{"formula": "B2Mn", "sg": "No. 191", "xc": "DFT-PBEsol", "remark": "not the ground state", "V/N [Å³/atom]": 7.3, "expt.": "volume 7.92 Å³/atom (diffraction)"}